Calculated properties

1. tetragonal In4AlN5 [I-4m2]: vdW-DF2 volume per atom 15.7 Å3/atom
2. orthorhombic Mg6CuAl [Amm2]: OFR2 volume per atom 19.1 Å3/atom
3. NaIrSeS [Cm]: SCAN+rVV10 volume per atom 18.5 Å3/atom
4. GaAt3 [C2/m]: HSE06+D3(BJ) volume per atom 36.5 Å3/atom
5. Zr3Ru [Immm]: optB88-vdW volume per atom 20.2 Å3/atom
6. orthorhombic W3Mo [Pmm2]: r²SCAN+rVV10+SOC volume per atom 16.0 Å3/atom
7. tetragonal BaCdGa3 [I-4m2]: HSE06 volume per atom 23.9 Å3/atom
8. BaSrY4O8 [F-43m]: PBEsol volume per atom 16.8 Å3/atom
9. rhombohedral Cd2Zn3SSe4 [R3m], biaxially strained by -4.5% in the (11-20) plane: HSE06 volume per atom 23.5 Å3/atom
10. tetragonal Al4NP2Sb [P-4m2]: AM05 volume per atom 19.0 Å3/atom
11. orthorhombic Sr2CuO3 [Immm], -2% uniaxial strain parallel to [001]: r²SCAN volume per atom 14.4 Å3/atom [lab value: unstrained Sr2CuO3 (Immm): volume 14.54 Å³/atom (diffraction)]
12. tetragonal Li2O [P42/mnm]: MACE-MPA-0+D3(BJ) (machine-learned potential) volume per atom 9.3 Å3/atom [lab value: Li2O (Fm-3m): volume 8.23 Å³/atom (diffraction)]
13. trigonal K2PbF6 [P-3m1]: vdW-DF-C09 volume per atom 15.2 Å3/atom
14. tetragonal MgCd2Zn2Te5 [I-4m2]: r²SCAN+SOC volume per atom 32.2 Å3/atom
15. NaLiCd3O4 [Cm]: MACE-MPA-0 (machine-learned potential) volume per atom 14.9 Å3/atom
16. monoclinic Ti2Pd3 [C2/m]: HSE06 (remark: doubtful: it relaxed to a cell whose proportions differ from the given one's by over 8%) volume per atom 15.2 Å3/atom [lab value: Ti2Pd3 (Cmcm): volume 15.33 Å³/atom (diffraction)]
17. monoclinic Co2NiSi3P6 [C2], under 8 GPa pressure: PBEsol volume per atom 15.1 Å3/atom
18. RbBrF6 [R-3m]: r²SCAN+D3(BJ)-ATM volume per atom 16.2 Å3/atom
19. tetragonal AgZr2Au3 [P4/mmm]: HSE06 volume per atom 19.1 Å3/atom
20. Na2MgZnAs2 [P-4m2]: PBEsol volume per atom 21.5 Å3/atom
21. orthorhombic Ru [Fmm2]: GFN1-xTB (tight binding) volume per atom 14.3 Å3/atom [lab value: Ru (P63/mmc): volume 13.55 Å³/atom (diffraction)]
22. trigonal SnGe7Si4 [P3m1]: GFN1-xTB (tight binding) volume per atom 24.1 Å3/atom
23. rhombohedral TiNb2B6 [R-3m]: r²SCAN volume per atom 9.0 Å3/atom
24. tetragonal MgCd4S3Te2 [I-4m2]: PBEsol volume per atom 28.0 Å3/atom